Compound, Symmetry, experiment, Functional, Result
Al4CdO7, C2/c, -, r2SCAN, magnetization M 0.0 Bohr magnetons per atom
Zn3Mo2O9, P21/m, volume 14.68 Å³/atom (diffraction), r2SCAN, volume 15 Å3/atom